First-principles data

Compound	Space group	System	Theory	Result	expt.
CdClF	Imma, #74	-	AFQMC on cohesion (with the RPA's size correction)	cohesive energy by AFQMC 2.97 eV per atom; share of the cohesive energy that comes from correlation 30 %	-
PbAc2MnO6	P21/c	-	HSE06	formation energy -2.40 eV/atom	-
bismuth vanadium tetraoxide (BiVO$_{4}$)	P6$_{4}$22, #181	-	PBE	volume 17.4 Å³/atom	BiVO4 (Pbcn): volume = 13.44 Å³/atom (diffraction)
Si$_{3}$(NH$_{3}$)Cl$_{11}$N	R3, #146	-	r2SCAN+D4	density 1.62 g/cm³	-
Cs2Tl5SbF10	P1	-	r2SCAN+rVV10	volume 22.5 Å³/atom	-
KUF$_{4}$	Pnma, #62	-	r2SCAN	formation energy -3.70 eV/atom	-
Li2PtH2	I4/mmm	-	derived from ABINIT (r2SCAN) and from the RPA on formation and cohesion (on PBE's orbitals)	correction by the RPA to the formation energy 0.07 eV per atom	-
TaRhSi	Pnma, #62	-	PBE	bulk modulus 237 GPa	-
cesium orthoborate (Cs$_{3}$BO$_{3}$)	C2/m, #12	ISPIN = 1	PBE	calculated band gap 1.39 eV	-
Mn$_{2}$CuSb$_{2}$	P-6m2, #187	-	r2SCAN+rVV10	volume 19.1 Å³/atom	-
Tl$_{2}$Ag$_{3}$InTe$_{4}$	P2$_{1}$/m, #11	-	r2SCAN+rVV10	density 7.46 g/cm³; energy above competing phases 42 meV/atom; cohesive energy 2.94 eV/atom	-
CrVS$_{3}$	R3c, #161	-	r2SCAN+rVV10	largest atomic moment 2.82 μB; magnetisation 0.68 T; size of the spin polarisation at Fermi level 100 %; lead of parallel spins over the best other order 1.6 meV per magnetic atom	-